Simulation summary

compound & symmetry & case & lab value & theory & remark & result \\
\hline
KLuZr$_{2}$O$_{6}$ & #25 & - & - & r²SCAN & - & m$_{e}$* 0.51 m_e \\
HfZrVN$_{3}$ & #44 & biaxially strained by -2% in the (001) plane & - & PBE & - & mean density of states in a window of roughly ±0.2 eV centred on E$_{F}$ 0.414 states/eV per atom; spin polarisation in the vicinity of the Fermi level 19.93 %; maximum local spin moment 1.220 μ_B \\
fcc copper & - & - & bulk modulus 137.8 GPa & PBE & - & K$_{0}$ 138 GPa \\
Li$_{2}$CuTlAs$_{2}$ & #160 & at 10 gigapascals & - & vdW-DF-cx & - & volume per atom 17.0 A^3/atom \\
HgGeSe$_{2}$ & #31 & - & - & HSE06 & doubtful & computed band gap E$_{g}$ 1.06 eV \\
Mg$_{2}$HfSiO$_{6}$ & #146 & in the Mg$_{2}$TiSiO$_{6}$ lattice & - & HSE06 & - & computed band gap E$_{g}$ 6.93 eV \\
tungsten(IV) sulfide & - & 2D sheet & - & LDA & - & CBM depth below vacuum 3.92 eV \\
SnSiO$_{3}$ & #8 & - & - & PW91 & doubtful: it includes the strain energy of another functional's geometry & enthalpy of formation -1.90 eV per atom \\
MgCdZnO3 & P-3m1 & P-3m1 order with 33% unlike pairs & - & SevenNet-l3i5 (machine-learned potential) & - & enthalpy of formation -1.64 eV per atom \\
Ti$_{3}$AlN & #221 & biaxially strained by -0.75% in the (001) plane & - & MACE-MPA-0 (machine-learned potential) & - & energy difference ΔE with respect to the unstrained lattice 1.394 meV per atom; mean biaxial stress (tension positive) -2.157 GPa \\
InGaP2 & R3m & - & InGaP2 (alloy, F-43m): electron mass 0.092 m_e (film, optically detected cyclotron resonance) & r2SCAN+D4 & - & m$_{e}$* 0.09 m_e \\
Ga$_{6}$InAlN$_{8}$ & #111 & +1% biaxial (001) strain at constant perpendicular cell length & - & PBEsol & - & mean distance to the closest neighbouring atom 1.957 Å; shortest N–neighbor distance in the first coordination shell 1.908 Å; maximum distance from N to its first-shell neighbors 2.129 Å \\
SbBP$_{2}$ & #164 & - & - & rev-vdW-DF2 & - & mean density of states in a window of roughly ±0.2 eV centred on E$_{F}$ 0.274 states/eV per atom \\
zinc-blende gallium mononitride & - & - & band gap 3.3 eV (zincblende, 0 K, direct) & HSE06 & - & computed E$_{g}$^dir 2.849 eV \\
Li$_{2}$Cu$_{2}$NCl & #71 & biaxially strained by +1.5% in the (010) plane & - & SevenNet-l3i5 (machine-learned potential) & - & volume per atom 16.3 A^3/atom \\
Sn2GeSiO8 & P2 & - & - & SevenNet-0 (machine-learned potential) & - & enthalpy of formation -1.86 eV per atom \\